Calculated properties

Formula & Symmetry & Case & Method & Result & measured \\
\hline
BiSrO$_{2}$Br & I4mm & - & HSE06 hybrid DFT & computed E$_{g}$^dir 3.46 eV & - \\
TlVMo3S8 & P63/mmc & - & r2SCAN+rVV10 & volume per atom 22.1 Å³ per atom & - \\
rubidium sodium scandium fluoride RbNa$_{2}$ScF$_{6}$ & R3c & - & DFT-LDA & volume per atom 13.8 Å³ per atom & - \\
lanthanum osmium iridium silicide La$_{2}$OsIr$_{3}$Si$_{4}$ & C222 & - & DFT (PBE) & computed energy gap 0.00 eV & - \\
CoLi$_{4}$Cl$_{6}$F & F$\bar{4}$3m & - & r2SCAN meta-GGA & E$_{f}$ -1.78 eV per atom & - \\
trirutile-type Ta$_{2}$NiO$_{6}$ & - & - & r2SCAN meta-GGA & net magnetic moment μ 0.00 μ_B/atom & - \\
cobalt aluminum hydride CoAlH$_{6}$ & R$\bar{3}$ & start: HSE06 & GW (G0W0@HSE06) & computed energy gap 3.26 eV & - \\
NaCo₄O₈ & I4/m & - & r2SCAN meta-GGA & E$_{f}$ -1.32 eV per atom & - \\
TlBrF$_{2}$ & C2/m & - & HSE06 hybrid DFT & computed energy gap 2.40 eV & - \\
strontium manganese chloride SrMnCl$_{6}$ & R3 & - & r2SCAN+U & volume per atom 26.3 Å³ per atom & - \\
Ba-Mg-Bi compound Ba$_{2}$MgBi$_{6}$ & Fm$\bar{3}$m & - & r2SCAN+rVV10 & shear modulus μ 5 GPa; modulus of elasticity 14 GPa & - \\
LiAlC$_{2}$O$_{6}$ & R$\bar{3}$ & - & HSE06, of the electrons alone, at long wavelengths & RI 1.633; optical birefringence 0.195 & - \\
lanthanum vanadium oxide LaVO$_{3}$ & Imma & - & r2SCAN+U & volume per atom 12.1 Å³ per atom & LaVO3 (Pnma): volume = 12.11 Å³/atom (diffraction) \\
NaTcO$_{5}$P & Pna2$_{1}$ & - & r2SCAN meta-GGA & volumetric mass density 3.92 g/cm³; cohesive energy 5.17 eV per atom & - \\
rubidium barium aluminum fluoride RbBaAlF$_{6}$ & P6$_{3}$mc & - & HSE06 hybrid DFT & computed energy gap 9.90 eV & - \\
cesium zinc hafnium telluride Cs$_{2}$ZnHfTe$_{4}$ & I$\bar{4}$2m & - & DFT (PBE) & volumetric mass density 5.32 g/cm³; E$_{hull}$ (compound itself excluded from the hull) 66 meV/atom; cohesive energy 3.14 eV per atom & - \\